Benchmark for YRu4B4 (I41/acd)

Volume: calculated: DFT-r2SCAN 11.55 Å³/atom | lab: 11.56 Å³/atom (diffraction)
Band gap: calculated: DFT-r2SCAN 0.00 eV | lab: 0 eV (tI72 (B4LuRu4 type), a metal, no gap)
Superconducting temperature: calculated: PBEsol, by Allen and Dynes formula 7.4 K; PBEsol, by McMillan's formula 7.2 K; DFT-PBEsol 6.3 K | lab: 1.4 K